Benchmark for alpha-NaFeO2-type KBiSe2

Lattice constant a. Calculations give 4.196 Å with LDA, 4.316 Å with GGA-PBE, 4.226 Å with revPBE+D3, 4.28 Å with r²SCAN, 4.223 Å with HSEsol, 4.269 Å with PBE0, 4.27 Å with HSE, 4.237 Å with GGA-PBEsol, 4.356 Å with LAK, 4.186 Å with HSE06+D3, 4.249 Å with PBE+D3, 4.264 Å with vdW-DF3-opt2, 4.248 Å with vdW-DF-cx and 4.364 Å with revPBE. In the lab it is 4.264 Å (298 K, synchrotron powder diffraction) and 4.264 Å (298 K, diffraction).

Band gap. Calculations give 1.14 eV with vdW-DF-cx, 1.79 eV with mBJ, on the r2SCAN+rVV10 structure, 1.09 eV with GGA-PBEsol, 2.32 eV with PBE0, 1.08 eV with LDA, 1.97 eV with QSGW with the vertex, on the r2SCAN+rVV10 structure, 1.11 eV with GGA-PBE, 1.75 eV with HSE, 1.96 eV with GW (G₀W₀@r2SCAN), 2.57 eV with r2SCAN0, on the r2SCAN+rVV10 structure, 1.28 eV with revPBE+D3, 1.42 eV with G₀W₀@r2SCAN, plus r2SCAN's shift by spin-orbit coupling, on the r2SCAN+rVV10 structure, 1.14 eV with optB88-vdW and 2.15 eV with B3LYP, on the r2SCAN+rVV10 structure. In the lab it is 1.09 eV (powder, diffuse reflectance).

Volume. Calculations give 30.16 Å³/atom with r2SCAN+D4, 31.37 Å³/atom with GGA-PBE, 30.16 Å³/atom with r2SCAN0, 30.53 Å³/atom with optB88-vdW, 28.59 Å³/atom with LDA, 30.48 Å³/atom with HSE, 31.08 Å³/atom with rVV10, 30.45 Å³/atom with PBE0, 32.86 Å³/atom with RPBE, 30.57 Å³/atom with r²SCAN, 29.96 Å³/atom with r2SCAN+rVV10, 29.89 Å³/atom with r2SCAN+D3, 29.63 Å³/atom with GGA-PBEsol and 30.38 Å³/atom with r2SCAN-L. Measurements give 30.22 Å³/atom (298 K, diffraction).

Lattice constant c. Calculations give 22.84 Å with vdW-DF3-opt2, 23.12 Å with HSE, 22.98 Å with SCAN, 23.15 Å with PBE0, 23 Å with LAK, 22.98 Å with r2SCAN+D4, 22.89 Å with HSEsol, 23.27 Å with GGA-PBE, 22.88 Å with GGA-PBEsol, 23.36 Å with B3LYP, 22.5 Å with LDA, 23.05 Å with MS2, 23.1 Å with r²SCAN and 22.96 Å with vdW-DF-cx. Measurements give 23.029 Å (298 K, diffraction).